Simulation summary

We ran RPA, on RPBE's structures on hexagonal YPdAl(0001) surface (space group P-62m, no. 189) (sites: 1) and found that its adsorption energy of H in the RPA is -1.02 eV.

We ran evGW0 from r²SCAN on pseudobrookite-type aluminum titanate and found that its least direct gap by evGW0 is 6.55 eV.

When Li2CaAu3(10-11) surface (space group P63/mmc, no. 194) (alternative termination) is calculated with r²SCAN, the surface energy is 0.78 J/m2.

When Ni2GaGe3(110) surface (space group C2221, no. 20) (non-spin-polarized) is calculated with r²SCAN, the work function is 4.72 eV.

We ran r²SCAN on an oxygen interstitial defect (O_i) in Ti4TaN4 (space group I4/m, no. 87) and found that its binding energy of one added O atom is 3.75 eV, its volume that one added O atom takes up is 1.4 Å³ and its change of the cell's net moment with one O atom added is 0.00 μB.

When a lithium interstitial defect (Li_i) in rhombohedral lanthanum aluminate is calculated with the study of a defect (r²SCAN, against HSE06's band edges, with one trapped carrier's self-interaction removed), the defect's formation energy in mid-gap, under the growth that favours it is 1.58 eV and the interstitial's formation energy in mid-gap, from its element is 1.38 eV.

We ran r²SCAN on Hf7ZrO16 (space group P-1, no. 2) and found that its bulk modulus is 204 GPa.

We ran HSE06+D3 on Ta3SeI7 (space group P63mc, no. 186) and found that its volume is 28.9 Å³/atom.

When SrZn2As2 (space group P-3m1, no. 164) (wavelength: 589) is calculated with HSE06 with independent particles, at long wavelengths, the long-wave refractive index by independent particles on HSE06's bands is 3.09 and the long-wave birefringence by independent particles on HSE06's bands is 0.014.

When PrIrCl (space group R-3m, no. 166) is calculated with r²SCAN+D4, the density is 7.85 g/cm³, the energy above competing phases is 41 meV/atom and the states at Fermi level is 0.33 per eV per atom.

We ran r²SCAN+rVV10 on Ge4SeS3 (space group P-1, no. 2) and found that its bulk modulus is 30 GPa.

We ran r²SCAN on the (102) surface of In2BiP (space group I-42d) and found that its surface energy is 0.46 J/m2.

We ran HSE06, as a correction to r²SCAN+rVV10 on the (001) surface plane of iron(III) niobate (FeNbO4) (space group C2/m, no. 12) and found that its ionisation energy by HSE06 is 7.67 eV and its electron affinity by HSE06 at the most stable face is 4.00 eV.

We ran r²SCAN on Nd2Ni5Rh5 (space group Pmmm, no. 47) and found that its energy of formation is -0.34 eV/atom.

We ran r²SCAN on Na3PdAs3 (space group C2/m, no. 12) and found that its net moment is 0.00 μB/atom.

We ran r²SCAN on double perovskite Ca2AlTaO6 and found that its volume is 11.1 Å³/atom.

When CuGa2AsTe2 (space group I-4m2, no. 119) is calculated with HSE, the theoretical band gap is 0.87 eV.

When Ba2YGaTe5 (space group Cmc21, no. 36) is calculated with r²SCAN+rVV10, the shear modulus is 17 GPa and the Young's modulus is 44 GPa.

We ran r²SCAN+rVV10 on Ca2Mg (space group Pnma, no. 62) (non-spin-polarized) and found that its volume is 35.0 Å³/atom.

We ran HSE on Mg3CdS4 (space group Cmmm, no. 65) and found that its theoretical band gap is 2.68 eV.

We ran BEEF-vdW on Nb4O5 (space group P42/nmc, no. 137) and found that its energy of formation is -2.13 eV/atom.

When potassium yttrium pyrophosphate (KYP2O7) (space group Cmcm, no. 63) is calculated with an estimate of Ce³⁺'s light (r²SCAN+U ΔSCF and a learned potential's force constants, scaled to measurement), the estimated energy of Ce³⁺'s 5d-4f emission is 3.76 eV.

When Ca2Zn5Ge (space group Cmcm, no. 63) is calculated with r²SCAN+rVV10, the shear modulus is 30 GPa and the Young's modulus is 77 GPa.

We ran r²SCAN on Ba2Sb2O5(100) surface (space group P21/m, no. 11) and found that its surface energy is 0.14 J/m2.

We ran HSE on RbKTe2 (space group Pmc21, no. 26) and found that its theoretical band gap is 1.57 eV.

We ran r²SCAN+rVV10 on MgHg4In2Te8 (space group I-4m2, no. 119) and found that its net moment is 0.00 μB/atom.

We ran PBE0 on FeIn8(PF6)7F6 (space group P1, no. 1) and found that its volume is 18.0 Å³/atom.

When TiCoB3(010) surface (space group Cmcm, no. 63) is calculated with r²SCAN, the adsorption energy of whole H2O in r2SCAN is -0.68 eV.

When ZrNb7 (space group R-3m, no. 166) is calculated with r²SCAN, the energy of formation is 0.05 eV/atom.

When In17WMo3O36 (space group P1) is calculated with r²SCAN, the volume is 12.2 Å³/atom.

We ran r²SCAN+rVV10 on TbIrIn (space group P-62m, no. 189) and found that its shear modulus is 41 GPa and its Young's modulus is 110 GPa.

When Gd2Mn3Cu9P7 (space group P-6, no. 174) is calculated with r²SCAN (remark: the magnetic order is undecided), the net moment is 0.44 μB/atom.